## monoclinic sodium manganese fluoride NaMn$_{2}$F$_{6}$ in P2$_{1}$/c
r2SCAN meta-GGA results
V/N: 12.6 Å³ per atom

## monoclinic nickel diphosphide
DFT (PBE) results
ΔE$_{f}$: -0.39 eV/atom
experiment: formation enthalpy -129.3 kJ/mol (298 K, relative to white phosphorus)

## Tl2CdHfSe4 in I-42m
DFT (PBEsol) results
volumetric mass density: 7.81 g/cm3

## monoclinic nickel aluminum chromium oxide NiAlCrO$_{4}$ in P2/c
r²SCAN+U results
site magnetic moment (max.): 2.43 μB
μ_0M_s: 0.00 T
min(E$_{non}$-FM) − E$_{FM}$: -12 meV per magnetic atom

## hexagonal iron scandium oxide FeScO$_{3}$ in P6$_{3}$/mmc
r²SCAN+U results
volumetric mass density: 4.38 g/cm3
E$_{compound}$ − E$_{competing}$ phases: 33 meV atom⁻¹

## orthorhombic ytterbium cobalt carbide YbCoC$_{2}$ in Amm2
r2SCAN meta-GGA results
V/N: 11.7 Å³ per atom

## tetragonal tantalum iron carbide Ta$_{3}$FeC$_{3}$ in P4/nmm
r2SCAN meta-GGA results
theoretical VBM–CBM gap: 0.00 eV

## monoclinic thallium mercury oxide Tl$_{4}$Hg$_{3}$O$_{4}$ in P2/m
r²SCAN+rVV10 results
ΔE$_{f}$: -0.56 eV/atom

## eulytite-type BGO
HSE06 hybrid DFT results
theoretical lowest direct bandgap: 5.04 eV
theoretical E$_{g}$ (with SOC): 4.55 eV
volumetric mass density: 6.94 g/cm3
E$_{compound}$ − E$_{competing}$ phases: -35 meV atom⁻¹
experiment: band gap 4.1 eV (eulytite, 298 K, approximate value), density 7.1 g/cm³ (single crystal)

## monoclinic BFS in Cm
rev-vdW-DF2 results
V/N: 17.8 Å³ per atom

## orthorhombic barium borate in P2$_{1}$2$_{1}$2$_{1}$
r2SCAN meta-GGA results
V/N: 12.2 Å³ per atom
experiment: BaB2O4 (R3c): volume 13.73 Å³/atom (293 K, diffraction)

## Cs2SnI4 in I4/mmm
r²SCAN+rVV10 results
theoretical VBM–CBM gap: 0.94 eV

## CdAl3P3Se in P3m1
r²SCAN+rVV10 results
V/N: 22.0 Å³ per atom

## A15 Nb$_{3}$Pb in Pm-3n
r2SCAN meta-GGA results
theoretical VBM–CBM gap: 0.00 eV
experiment: band gap 0 eV (A15, a metal, no gap)

## monoclinic lithium tantalum sulfide LiTaS$_{3}$ in C2/m
r2SCAN meta-GGA results
volumetric mass density: 4.63 g/cm3
E$_{compound}$ − E$_{competing}$ phases: 14 meV atom⁻¹
cohesive energy E$_{c}$: 4.90 eV/atom

## tetragonal iron titanium tantalum oxide FeTiTaO$_{6}$ in P4$_{2}$nm
r²SCAN+U results
magnetic moment per atom: 0.00 Bohr magnetons per atom